Computed values

compound  symmetry  system  theory  remark  computed energy band gap [eV]  experiment
M-yttrium tantalate  C2/c, #15  (010) facet, 16.6 Å film  DFT (PBE)  -  3.58  bulk YTaO4 (C2/c): band gap = 5.0 eV (transmittance)
tetragonal Ru2Al3  I4/mmm, #139  (001) facet, 14.3 Å film  BLYP  -  0.00  -
CoAlO3  R-3  (0001) surface, 17.1 Å film  TPSS  -  1.00  -
Fe  Fm-3m  (111) surface, 3.9 Å film  DFT (PBE)  doubtful  0.00  bulk Fe (Im-3m): band gap = 0 eV (a metal, no gap)